- mcbirneyite (Cu3V2O8): vdW-DF (remark: doubtful: the moment doesn't fit the electron count, so bands are partly filled on this k-mesh) theoretical widest band gap in the vicinity of the Fermi level 1.032 eV, theoretical HOMO-LUMO gap 0.000 eV; vs experiment: band gap 2.18 eV (powder, diffuse reflectance)
- Ag8Cu (P-31m, no. 162): SevenNet-l3i5 (machine-learned potential) average volume per atom 17.4 Å^3/atom
- Sr2Pd (I4/mcm), (100) surface, 3.7 Å film: PBEsol surface energy γ 0.62 J/m^2
- GdPdSb (P63mc): PBEsol+U+SOC magnetization M 2.33 μB per atom
- Mg3WPt12 (P4/mmm, no. 123), substitutional Ca impurity at the Mg site (Ca_Mg) (site 1 of 2), 1 in 6: PBEsol ΔE_sub 0.15 eV
- Ca2Ag3AlSn4 (C222, no. 21): r²SCAN length of lattice vector a 6.245 Å, b 6.281 Å, lattice constant c 12.33 Å
- MgZr3N (Pmmm, no. 47), neutral Zr antisite on the Mg site (Zr_Mg), 30-atom cell, from the pure elements: r²SCAN E_f 0.51 eV
- La3Ru (Pnma, no. 62), substitutional Cu impurity at the Ru site (Cu_Ru), 1 in 8: HSE12 density of states within about 0.4 eV of the Fermi energy 0.791 states/eV per atom
- TiMnRh2 (P4/mmm, no. 123), (110) face, 6.5 Å film: PBEsol magnetization M 1.03 μB per atom
- TaIrAl2 (P4/mmm, no. 123): SCAN density of states within about 0.4 eV of the Fermi energy 0.234 states/eV per atom
- Ti2Ir6B (P4/mmm, no. 123): r²SCAN length of lattice vector a 3.995 Å, lattice constant c 7.789 Å
- W2MoVO8 (Cmm2, no. 35), (010) face, 10.2 Å film: PBEsol (remark: doubtful) workfunction 5.25 eV
- CaLaAgSi3 (Fmmm, no. 69), substitutional As impurity at the Si site (As_Si) (site 1 of 2), 1 in 12: r²SCAN length of lattice vector a 8.352 Å, b 8.763 Å, lattice constant c 14.53 Å, average nearest-neighbor distance at the 3-coordinate dopant site 2.480 Å, relative variation of the volume per atom 0.328 %
- Y3Sc2In2N7 (R3m, no. 160), neutral Y antisite on the Sc site (Y_Sc) (site 2 of 2), 42-atom cell, from the pure elements: r²SCAN+D3(BJ) E_f 0.29 eV
- BaNi2SnSb (P4/nmm, no. 129), neutral Sb-site vacancy (V_Sb), 30-atom cell, from the pure elements: PET-MAD-S 1.6 (machine-learned potential) E_f 2.29 eV
- NaPbIrH6 (F-43m), Pt substituting for Ir, 1 in 4: HSE06 theoretical widest band gap in the vicinity of the Fermi level 2.488 eV, theoretical HOMO-LUMO gap 0.000 eV
- L21 MnCo2Sn, substitutional As impurity at the Co site (As_Co), 1 in 16: r²SCAN+rVV10 ΔE_sub 1.66 eV
- Mn2Fe3Co2, thin film exposing the (110) face, about 11 Å thick (on the ordered crystal's own axes), with Pt for the outermost Co: WC magnetization M 1.76 μB per atom
- NiTa2O6 (P42/mnm), Mg substituting for Ni, 1 in 4: r²SCAN+rVV10 cell spin magnetic moment 6 Bohr magnetons, maximum spin magnetic moment on a single atom 1.687 Bohr magnetons
- V3CrMn (C2/c, no. 15): HSE03 density of states within about 0.4 eV of the Fermi energy 0.592 states/eV per atom
- Ti3Ru2Cu (P4/mmm, no. 123), (110) face, 8.6 Å film: r²SCAN theoretical bandgap energy 0.00 eV
- MgHf2Ni2 (P4/mbm, no. 127), (100) face, 10.8 Å film: HSE06 workfunction 3.83 eV
- InGa6P7 (R3, no. 146): GFN1-xTB (tight binding) GH 37.76 GPa, Hill Young's modulus EH 96.24 GPa, C11 127.8 GPa, C12 46.20 GPa, C13 39.15 GPa, C33 135.8 GPa
- In5SnSb3Te (P1, no. 1), neutral Sb antisite on the In site (Sb_In) (site 4 of 5), 30-atom cell, from the pure elements: rev-vdW-DF2 (remark: doubtful: it includes the strain energy of another functional's geometry) E_f 1.07 eV